First-principles data

When antifluorite Mg2Pb is calculated with HSE06 hybrid DFT (remark: doubtful: the gap is so narrow that the bands may be crossed or inverted), the computed lowest direct bandgap is 0.672 eV.

When hexagonal ZnS (space group P63mc, #186) (initial symmetry P63mc, configuration 1) is calculated with WC, the computed lowest direct bandgap is 2.401 eV. When ZnS (zincblende, F-43m) is measured, the band gap is 3.66 eV (300 K, direct).

We ran DFT (PBEsol) on orthorhombic ZrHf3O8 (space group C222, #21) and found that its computed lowest direct bandgap is 4.260 eV.

We ran DFT (PBEsol) on norsethite BaMgC2O6 (space group R-3c, #167) (at a pressure of 16 GPa) and found that its computed lowest direct bandgap is 4.092 eV.

We ran DFT (PBE) on trigonal SnSiC2 (space group P3m1, #156) and found that its computed lowest direct bandgap is 1.584 eV.

We ran r2SCAN+rVV10 on trigonal ZrPCl (space group P3m1, #156) and found that its computed lowest direct bandgap is 2.242 eV.

We ran optB88-vdW on tetragonal Pb3Sn2O7 (space group I4/mmm, #139) (at a pressure of 5 GPa) and found that its computed lowest direct bandgap is 2.247 eV.

We ran HSE06@PBE on smithsonite (ZnCO3) and found that its computed lowest direct bandgap is 6.853 eV.

We ran DFT-LDA on trigonal Ga2AlP3 (space group P3m1, #156) (+2.4% axial strain along [1-100] at fixed cross-section) and found that its computed lowest direct bandgap is 1.443 eV.

We ran HSE06 hybrid DFT on rhombohedral Pb2SSe (space group R-3m, #166) (-1.5% [1-100] uniaxial strain) and found that its computed lowest direct bandgap is 0.930 eV. When unstrained PbS0.5Se0.5 (alloy, Fm-3m) is measured, the band gap is 0.33 eV (300 K).

We ran DFT (PBE) on orthorhombic RbNbO3 (space group Amm2, #38) (at the lattice parameters of KNbO3) and found that its computed lowest direct bandgap is 2.574 eV.

When antifluorite Li2S (space group Fm-3m, #225) is calculated with GW (G0W0 from PBE), the computed lowest direct bandgap is 6.072 eV.

When rhombohedral MnTiO3 (space group R3c, #161) is calculated with HSEsol, the computed lowest direct bandgap is 3.085 eV and the maximum site-projected spin moment is 4.507 Bohr magnetons. In experiments on MnTiO3 (R3c), the ordered moment is 3.9 μB (for Mn, 2 K, neutron diffraction).

When corundum-type Mg4Ta2O9 (biaxial ε∥ = -1.5%, (11-20) plane) is calculated with HSE06@PBE, the computed lowest direct bandgap is 6.046 eV.

When orthorhombic YB3O6 (space group Ibam, #72) is calculated with r2SCAN meta-GGA, the computed lowest direct bandgap is 5.865 eV.

We ran DFT (PBEsol) on cubic K2TeCl6 (space group Fm-3m, #225) (at the lattice parameters of Tl2TeCl6) and found that its computed lowest direct bandgap is 2.473 eV.

When zinc-blende GaN (space group F-43m) (on the lattice of AlN) is calculated with TASK, the computed lowest direct bandgap is 3.533 eV. Measurements on unstrained GaN (zincblende, F-43m) find a band gap of 3.3 eV (0 K, direct).

When Zr3N4 (space group Fd-3m) is calculated with B3LYP, the computed lowest direct bandgap is 2.203 eV. Experimentally, Zr3N4 (cubic Th3P4 type, I-43d) has a band gap of 1.6 eV (direct; spectroscopy combined with theory, soft X-ray spectroscopy).

When orthorhombic LiGaO2 (space group Pna21, #33) ((010)-plane biaxial strain: +1%, cell clamped out of plane) is calculated with mBJ, the computed lowest direct bandgap is 5.273 eV. In experiments on unstrained LiGaO2 (orthorhombic, Pna21), the band gap is 5.6 eV.

When Cs3ZnCl5 (space group I4/mcm) (+0.5% uniaxial strain along [100]) is calculated with HSE06@PBE, the computed lowest direct bandgap is 5.855 eV.

When tetragonal K2Na2OBr2 (space group I4/mmm, #139) is calculated with HSE06@PBE, the computed lowest direct bandgap is 2.680 eV.

We ran DFT (PBEsol) on a sheet of PbSnCl4 (on the lattice of PbSnBr4) and found that its computed lowest direct bandgap is 2.787 eV.

We ran HSE06@PBE on tetragonal Sr2ZnN2 (space group I4/mmm, #139) (biaxial ε∥ = -2%, (100) plane) and found that its computed lowest direct bandgap is 1.795 eV.

When hexagonal InScO3 (space group P63/mmc, #194) is calculated with HSE06 hybrid DFT, the computed lowest direct bandgap is 4.004 eV.